First-principles data

DFT (PBEsol) gives SnSe2 (P42/mnm) (remark: without LO-TO splitting) a highest-frequency Γ mode without LO–TO splitting of 204 cm-1. DFT (PBE) gives the Ti-W compound TiW (Cmmm) (remark: without LO-TO splitting) a highest-frequency Γ mode without LO–TO splitting of 230 cm-1. DFT (LDA) predicts that TiHf$_2$Se$_4$Te$_2$ (P3m1) ((0001) biaxial strain, ε$_∥$ = +2.4%, ε$_⊥$ = 0) (remark: doubtful) has a mean density of states in a window of roughly ±0.2 eV centred on E$_F$ of 0.188 states/eV per atom. DFT (PBEsol) predicts that titanium tantalum oxide (TiTaO$_4$) (Cmmm) has a ρ of 7.298 g/cm^3, a mean nearest-neighbour distance of 1.997 angstrom, a lattice parameter a of 6.619 angstrom, a unit-cell parameter b of 6.748 angstrom, a unit cell dimension c of 2.984 angstrom and a mean distance between the tantalum site and the 6 closest atoms of 2.012 angstrom. MACE-MPA-0 (machine-learned potential) gives the Fe-W compound Fe$_7$W (Im$\bar{3}$m) (+2.25% shear, axes [110] and [001]) an E(ε) − E(0) of 2.352 meV atom⁻¹ and a τ of 2.763 GPa. DFT (PBE) predicts that lanthanum iron carbide (La$_2$Fe$_3$C$_6$) (Cmmm) has a lattice parameter a of 7.727 angstrom, a unit-cell parameter b of 8.892 angstrom and a unit cell dimension c of 3.465 angstrom. DFT (PBEsol) predicts that tin oxide (SnO$_2$) (P4$_2$/nmc) (at the lattice parameters of ZrO$_2$) has a second-order elastic constant C$_{11}$ of 297.2 GPa, a second-order elastic constant C$_{12}$ of 258.5 GPa, a second-order elastic constant C$_{13}$ of 85.77 GPa, a second-order elastic constant C$_{33}$ of 301.5 GPa and a second-order elastic constant C$_{44}$ of -5.49 GPa. DFT (PBEsol) gives zirconium nitride (ZrN) (P6$_3$/mmc) (+3% isotropic strain within the (0001) plane) (remark: doubtful) an average electron speed at the Fermi level of 4.541 10⁵ m/s. DFT (LDA) gives the Fe-Ru compound Fe$_7$Ru (Im$\bar{3}$m) an enthalpy of formation of 0.09 eV atom⁻¹. DFT (PBEsol) predicts that NaCl-type SnS has a Debye temperature from elastic constants of 289.7 K. As measured, SnS (orthorhombic layer, Pnma) has a Debye temperature of 300 K (calorimetric, three-dimensional Debye fit over narrow temperature range). MS2 gives SnSSe (Pc) a calculated electronic band gap of 1.87 eV. In the lab, SnSSe (alloy, P-3m1) shows a band gap of 1.59 eV (nanostructure, diffuse reflectance). DFT (r2SCAN) gives ZnCd$_5$SSe$_5$ (Cm) (+2.4% [010] uniaxial strain) a lattice parameter a of 22.12 angstrom, a unit-cell parameter b of 4.346 angstrom, a unit cell dimension c of 7.286 angstrom, a ρ of 5.324 g/cm^3, a mean nearest-neighbour distance of 2.557 angstrom and a min. Zn–1NN distance of 2.455 angstrom. PBE+D3(BJ) gives the Sr-Au-Bi compound SrAuBi (P6$_3$/mmc) (+1% isotropic strain within the (10$\bar{1}$0) plane) a calculated electronic band gap of 0.00 eV. DFT (PBE) gives Au (Fm-3m) a second-order elastic constant C$_{44}$ of 26.86 GPa. Experiment gives it a C44 of 42 GPa (cubic, single crystal, 296.5 K). rSCAN gives the Cr-Fe-Pt-Pd compound CrFePtPd (Pmm2) an enthalpy of formation of -0.24 eV atom⁻¹. PBE+D4 predicts that InGa3AlSb5 (Imm2) (-1.2% biaxial strain in the (001) plane) has a mean biaxial stress (tension positive) of -0.963 GPa. PBE+D3(BJ) predicts that magnesium zinc fluoride (MgZnF$_4$) (Cmmm) (+3% shear, axes [010] and [001]) has a calculated electronic band gap of 4.83 eV. DFT (PBE) gives calcium palladium phosphide (CaPd$_2$P$_2$) (I4/mmm) a V/N of 17.0 Å3/atom. PBE+D3(BJ) gives tin zinc oxide (Sn$_5$ZnO$_6$) (Pmm2) (-1% [010] uniaxial strain) a V/N of 17.3 Å3/atom. hybrid DFT (HSE06) gives cubic Sr2NiWO6 (Fm-3m) a highest spin moment of any atom of 1.724 μB. Measurements on Sr2NiWO6 (tetragonal B-site ordered double perovskite, I4/m) find an ordered moment of 1.9 μB (for Ni, 1.5 K, neutron powder diffraction). DFT (PBE) gives scandium chromium iron oxide (Sc$_2$CrFeO$_6$) (R3) a highest spin moment of any atom of 3.597 μB. PET-OMAD-S (machine-learned potential) gives BaSrTi2O6 (P4/mmm) (+2.4% biaxial strain in the (100) plane, other dimensions held) an E(ε) − E(0) of 16.72 meV atom⁻¹ and a mean biaxial stress (tension positive) of 8.646 GPa. PET-OMat-S (machine-learned potential) predicts that the Nb-Ta-W compound NbTaW$_2$ (Cmm2) has an enthalpy of formation of -0.04 eV atom⁻¹. GLLB-SC gives B-V$_2$O$_5$ (C2/c) a calculated electronic band gap of 2.53 eV. When V2O5 (Pmmn) is measured, the band gap is 2.2 eV. DFT (LDA) gives tungsten molybdenum telluride (WMo$_3$Te$_8$) (Pmm2) (remark: doubtful) an average electron effective mass of 0.44 m0. PET-OMAD-S (machine-learned potential) gives titanium silicide (TiSi) (Cmmm) (+2% [001] uniaxial strain) a V/N of 14.2 Å3/atom. DFT (PBE) gives the Rh-Cu-Al compound RhCuAl$_4$ (I422) (-2% [110] uniaxial strain) a V/N of 15.3 Å3/atom. DFT (PBEsol) predicts that the Ni-Co-Pt compound NiCoPt$_6$ (P4mm) (remark: not the ground state) has a net magnetization of 0.00 μB per atom. PBE+D3(BJ) predicts that 1T-HfSe$_2$ (+1.6% [11$\bar{2}$0] uniaxial strain) has a lowest Γ-point phonon frequency excluding acoustic modes (imaginary reported as negative) of 96.38 cm-1. DFT (r2SCAN) predicts that InBiGaAlSb4 (Aem2) (-1% biaxial strain in the (100) plane) has a mean density of states in a window of roughly ±0.4 eV centred on E$_F$ of 0.200 states/eV per atom, an E(ε) − E(0) of 1.435 meV atom⁻¹ and a mean biaxial stress (tension positive) of -0.627 GPa. DFT (r2SCAN) predicts that theta-Al$_2$O$_3$ (C2/m) (remark: doubtful: it includes the strain energy of another functional's geometry) has an enthalpy of formation of -3.35 eV atom⁻¹. In experiments on Al2O3 (rhombohedral, R-3c), the formation enthalpy is -3.4735 eV/atom (298 K). DFT (PBEsol) predicts that calcite-type GaBO$_3$ (+2% isotropic strain within the (10$\bar{1}$0) plane) (remark: doubtful) has a direction-averaged hole mass m$_h$ (harmonic mean) of 1.307 m0.